First-principles data

r²SCAN predicts that PdK$_2$F$_3$Br (Amm2) has a min. optical phonon freq. at Γ (imag. as negative) of 39.16 cm⁻¹.

PET-OMAD-S+D3(BJ) (machine-learned potential) gives AgCN (P6mm) (remark: doubtful: it relaxed to a cell whose proportions differ from the given one's by over 8%) a C11 of 31.33 GPa, a C12 of 11.04 GPa, a C13 of 6.20 GPa, a C33 of 605.4 GPa and a C44 of -6.76 GPa.

TASK gives InCaGeH (P3m1) an electron effective mass m* of 0.29 m_0.

PBEsol gives ZnSiN$_2$ (R3m) (remark: doubtful) an ε$_s$ of 11.

HSE06 predicts that TaRuFe4 (F-43m) has a DOS within ~0.2 eV of E$_F$ of 0.319 states/eV per atom, a spin polarization near the Fermi level of -0.36 % and a largest on-site spin moment of 3.131 μB.

r²SCAN predicts that GeHfO$_3$ (R3m) has an isotropic average of the lattice thermal conductivity tensor at 300 K of 9.760 W/mK, a basal-plane (⊥ c) lattice thermal conductivity at T = 300 K of 10.94 W/mK, a lattice thermal conductivity κ$_L$ along c at 300 K of 7.406 W/mK and an orientation-averaged phonon thermal conductivity at 300 K for isotopically pure material of 9.865 W/mK.

r²SCAN predicts that CuNb$_2$CS$_2$ (P3m1) ((11$\bar{2}$0) plane strained biaxially by -1.5%) has a mean atomic volume of 14 Å³/atom.

r²SCAN gives Ca6TiS8 (Fm-3m) a mean atomic volume of 24 Å³/atom.

r2SCAN+SOC gives Mg2Cd5STe6 (R3m) (+1.2% biaxial strain in the (0001) plane) a calculated lowest direct band-gap energy E$_{dir}$ of 0.685 eV.

B3PW91 gives Bi$_2$As$_2$STe$_5$ (R3m) a calculated lowest direct band-gap energy E$_{dir}$ of 1.081 eV.

PBEsol+DMFT predicts that AuNiCo$_4$ (P4/mmm) has a calculated electronic band gap of 0.0 eV.

PBEsol predicts that Ni$_2$CoSc$_3$ (P4/mmm) (remark: without LO-TO splitting) has a highest phonon wavenumber at q = 0 (without LO–TO splitting) of 287 cm⁻¹.

HSE06 gives W$_3$Nb$_5$ (R32) a DOS within ~0.4 eV of E$_F$ of 0.759 states/eV per atom, a maximum phonon frequency at Γ (simulation cell) of 247.8 cm⁻¹ and a mixing enthalpy (reference states: W and Nb, both in space group Pm$\bar{3}$n) of 48.53 meV/atom.

PBEsol gives CuMo$_3$ (Pm$\bar{3}$n) (fixed Mo$_3$Al cell) (remark: doubtful: the average over energy may be far from the value at the Fermi level itself, and can even change the other way) a DOS within ~0.2 eV of E$_F$ of 0.813 states/eV per atom.

r2SCAN+rVV10 predicts that Co2PdPt5 (I4/mmm) (+2.4% uniaxial strain along [001], other dimensions held) has a DOS within ~0.2 eV of E$_F$ of 0.782 states/eV per atom, a spin polarization near the Fermi level of -20.29 %, a largest on-site spin moment of 2.290 μB and a σ$_{uniaxial}$ (tensile > 0) of 7.526 GPa.

PBEsol predicts that ZnAuNiSr (R3m) has a formation enthalpy of -0.3 eV atom⁻¹.

SevenNet-0 (machine-learned potential) predicts that Pt$_3$CoO$_6$ (Cmmm) (pressure: 2 GPa) (remark: not the ground state; without LO-TO splitting) has a highest phonon wavenumber at q = 0 (without LO–TO splitting) of 693 cm⁻¹.

rVV10 gives NbTiB$_4$ (Pmma) ((2,2) superlattice) a DOS within ~0.4 eV of E$_F$ of 0.279 states/eV per atom.

PBEsol gives Al$_2$Ga$_4$P$_3$As$_3$ (P$\bar{4}$m2) (+3% [100] uniaxial strain) an energy difference ΔE with respect to the unstrained lattice of 6.914 meV/atom and a σ$_{uniaxial}$ (tensile > 0) of 3.396 GPa.

PBEsol predicts that SrVO2 (R-3m) (remark: not the ground state) has a magnetization M of 0.7 μB/atom.

PET-OMat-S (machine-learned potential) predicts that Al$_3$P$_2$As (Imm2) (pressure: 1 GPa) has an isotropic average of the lattice thermal conductivity tensor at 300 K of 42.95 W/mK and an orientation-averaged phonon thermal conductivity at 300 K for isotopically pure material of 42.95 W/mK.

r²SCAN predicts that HfMgLi$_2$Se$_4$ (P2/m) (remark: without LO-TO splitting) has a highest phonon wavenumber at q = 0 (without LO–TO splitting) of 304 cm⁻¹.

In the lab, Ga2O3 (β, C2/m) at ambient pressure shows a smallest direct gap of 4.9 eV (ARPES). r²SCAN gives bixbyite Ga$_2$O$_3$ (pressure: 3 GPa) a calculated lowest direct band-gap energy E$_{dir}$ of 3.481 eV.

SCAN+rVV10 predicts that Tl$_2$H$_2$I$_3$Br (Fmm2) ((001) plane strained biaxially by +0.5%) has a mean atomic volume of 32 Å³/atom.

In experiments on MgZnO2 (alloy, P63mc), the band gap is 4.5 eV (film). HSE06 predicts that MgZnO2 (P3m1) (+2% biaxial strain in the (0001) plane, other dimensions held) has a calculated electronic band gap of 3.3 eV.

r²SCAN gives Ga4AlN2P3 (R3m) a DOS within ~0.2 eV of E$_F$ of 0.043 states/eV per atom.

r2SCAN-L gives AuMoHf$_2$ (Fm$\bar{3}$m) a DOS within ~0.2 eV of E$_F$ of 0.778 states/eV per atom and an average electron speed at the Fermi level of 3.951 10⁵ m/s.

r2SCAN+SOC predicts that CuRhMo$_3$Ti$_3$ (R3) has a formation enthalpy of -0.2 eV atom⁻¹.

PET-OMat-S (machine-learned potential) gives antiperovskite PtCr$_3$N a maximum phonon frequency at Γ (simulation cell) of 650.1 cm⁻¹.

rVV10 predicts that Zr$_2$S$_4$Br$_3$Cl (P1) has an incompressibility of 24 GPa.

r²SCAN gives MgSrO$_4$ (C2) a hole effective mass (harmonic mean over directions) of 1.851 m_0.

r²SCAN predicts that MnFeZn4 (P4/mmm) (+1.6% uniaxial strain along [100], other dimensions held) has a DOS within ~0.2 eV of E$_F$ of 0.432 states/eV per atom, a spin polarization near the Fermi level of -44.80 %, a largest on-site spin moment of 3.929 μB, an energy difference ΔE with respect to the unstrained lattice of 1.852 meV/atom and a σ$_{uniaxial}$ (tensile > 0) of 2.858 GPa.